DFT results

NbWRu6Si4 in I4/mmm, No. 139 by PET-OMat-S (machine-learned potential) (remark: without LO-TO splitting) => maximum zone-center phonon frequency (no LO-TO splitting) 396 cm^-1
CrSi (chromium monosilicide) in P213, No. 198 by DFT-PBEsol => volume 11.8 Å³ per atom; vs experiment: volume = 12.33 Å³/atom (diffraction)
Ru2GeAl in P4/mmm, No. 123 by DFT-HSE06 => volume 13.2 Å³ per atom
AlGaS2 in Cm by r²SCAN+D3(BJ) => formation enthalpy -0.93 eV atom⁻¹
ZrRhAu2 in P4/mmm by DFT-PBEsol => minimum optical phonon frequency ω_min at the Γ point (imaginary modes negative) 92.05 cm^-1
MgPb2S2Se in Immm, No. 71 by SCAN0 => calculated direct band gap 2.694 eV
NaGeCl3 in R3c, +2.25% biaxial strain in the (0001) plane, other dimensions held by GAM => static k value 5.4
PtIrAl2 in Fm-3m, No. 225 by DFT-PBEsol => near-Fermi-level density of states (DOS, window half-width ≈ 0.2 eV) 0.606 states/eV per atom, average Fermi velocity 5.081 10⁵ m/s
ordered InGaS2.5Se0.5 in C2, No. 5, [100] axis strained uniaxially by -4.5% by DFT-PBEsol => energy difference ΔE with respect to the unstrained lattice 11.44 meV/atom, uniaxial stress (tension positive) -4.166 GPa
H in P63/mmc by HSE06+D3 (remark: doubtful: two programs disagree under rVV10) => a 3.142 Å, cell length c 5.002 Å
kesterite Cu2ZnGeTe4, +0.5% biaxial strain parallel to (110) by DFT-PBEsol => minimum optical phonon frequency ω_min at the Γ point (imaginary modes negative) 53.76 cm^-1
Tl2BaSn2Te4 in C2/m, +3% uniaxial strain along [010] by DFT-PBEsol => calculated energy band gap 0.32 eV
Fe2Pd3Zn in P4/mmm by DFT-PBEsol => minimum optical phonon frequency ω_min at the Γ point (imaginary modes negative) 86.81 cm^-1
chalcopyrite cadmium silicon arsenide in I-42d, No. 122, under +1.5% shear between [110] and [001] by SCAN+rVV10 => energy difference ΔE with respect to the unstrained lattice 0.413 meV/atom, shear stress component 0.680 GPa
wurtzite zinc sulfide, [1-100] axis strained uniaxially by -1.5% by M05-2X => calculated energy band gap 5.76 eV; vs experiment: unstrained ZnS (2H, P63mc): band gap = 3.91 eV (2 K, gap at Gamma)
Sn2Ge4Si3C3 in P1 by DFT-r2SCAN => volume 18.1 Å³ per atom
PbZrO3 in P21/m, at 8 GPa by DFT-r2SCAN => calculated energy band gap 3.24 eV
CaBi2ZrO6 in R3, No. 146, at 6 GPa by AM05 => average electronic part of the relative permittivity 5.797, direction-averaged n(0) 2.408, optical anisotropy Δn (n_e − n_o) -0.092
ordered ZrSi0.5Ge0.5O4 in I-4m2, No. 119 by DFT-HSE06 => calculated energy band gap 6.45 eV
CsRb2BiF6 in R3, No. 146 by DFT-r2SCAN => directionally averaged hole effective mass (harmonic mean) 3.189 mₑ
ordered SrS0.25Se0.75 in P4/mmm, No. 123 by DFT (LDA) => volume 28.0 Å³ per atom
Pd2Ag2Al in I4/mmm, No. 139 by EAM (force field) (remark: doubtful: it relaxed to a cell whose proportions differ from the given one's by over 8%; without LO-TO splitting) => maximum zone-center phonon frequency (no LO-TO splitting) 284 cm^-1
ordered Mg0.2Cd0.6Hg0.2O in P1, No. 1 by MACE-MPA-0 (machine-learned potential) => Θ_D (elastic) 236.6 K
BaAl2SiSn in P3m1, No. 156 by r²SCAN+SOC => formation enthalpy -0.32 eV atom⁻¹